Calculated properties

| Compound | Symmetry | Method | Mean atomic volume [Å³ per atom] | experimental value |
|---|---|---|---|---|
| InTe | P63/mmc | PBE+D3(BJ) | 35.4 | InTe (Fm-3m): volume 29.22 Å³/atom (diffraction) |